First-principles data

Within r²SCAN+SOC, monoclinic Pt4Si3Ge (Pm, #6) is found to have a volume of 15.4 Å³ per atom. tetragonal MgS (P42/mnm, #136) was studied in SCAN, where its volume equals 23.4 Å³ per atom. When MgS (Fm-3m) is measured, the volume is 17.61 Å³/atom (diffraction). SrZn5 (P6/mmm) was studied in HSE06, where its volume equals 19.1 Å³ per atom. As measured, SrZn5 (Pnma) has a volume of 19.59 Å³/atom (diffraction). Within r2SCAN, tetragonal Cd4HgSeTe4 (I-4, #82) (-1.2% uniaxial strain along [110]) is found to have a volume of 33.8 Å³ per atom.